Fe3N4 (Fd-3m); AM05; net magnetization 0.39 μ_B/atom
Sn2GeSi (R3m), +3.6% biaxial strain in the (0001) plane; DFT (LDA); average volume per atom 28.4 Å^3/atom
CoPt2Al (P3m1, No. 156), under an applied pressure of 10 GPa; DFT-PBEsol; average volume per atom 13.2 Å^3/atom
TaS2, nanosheet, +0.75% in-plane biaxial strain; PET-MAD-S 1.6 (machine-learned potential) (remark: without LO-TO splitting); highest-frequency Γ mode without LO–TO splitting 369 cm-1
antifluorite K2PtBr6, in the K2PtCl6 lattice; DFT-PBE (remark: doubtful); average high-frequency dielectric constant 4.945
LaLuO3 (P-3m1, No. 164), under an applied pressure of 1.5 GPa; PBE0@PBE; calculated direct band gap 6.257 eV; vs lab value: LaLuO3 (Pnma): optical gap 5.6 eV (at an unstated temperature, on a single crystal)
ThCo2H2 (P6/mmm, No. 191); DFT-r2SCAN; density of electronic states g(E) within roughly 0.2 eV on either side of the Fermi level 0.636 states/eV per atom
SnOS (P4/nmm, No. 129); HSE06+D3(BJ); calculated band gap Eg 0.00 eV
ZnSn5Se6 (Cmm2, No. 35); DFT (LDA); average volume per atom 24.9 Å^3/atom
MnFe3Pt2Pd2 (Pmmm), -2.4% uniaxial strain along [100]; DFT-PBEsol; average volume per atom 13.5 Å^3/atom
HfTiSi2 (P21/m); WC; density of electronic states g(E) within roughly 0.2 eV on either side of the Fermi level 0.280 states/eV per atom
CaCd2Sb2 (P-3m1); DFT-PBEsol; single-crystal elastic constant C44 13.32 GPa; Poisson's ratio νH in the Hill approximation 0.312; polycrystalline longitudinal elastic wave velocity vl 3.443 km s⁻¹; isotropic aggregate VS 1.798 km s⁻¹; Debye temperature derived from elastic moduli 197.9 K